Computed values

[r²SCAN+rVV10] Ca2MgN2 (C2/m): calculated smallest direct gap = 0.548 eV
[evGW0@r²SCAN] YCuMo2O8 (P-1): calculated smallest direct gap = 1.945 eV
[BLYP] monoclinic bismuth oxide: calculated smallest direct gap = 2.682 eV; vs expt.: Bi2O3 (β, tetragonal, P-421c): band gap 2.58 eV
[HSE06 hybrid DFT] Ga2AlN3 (P6_3mc): calculated smallest direct gap = 3.850 eV; vs expt.: Ga2AlN3 (alloy, P63mc): band gap 4.09 eV (film, photoluminescence peak)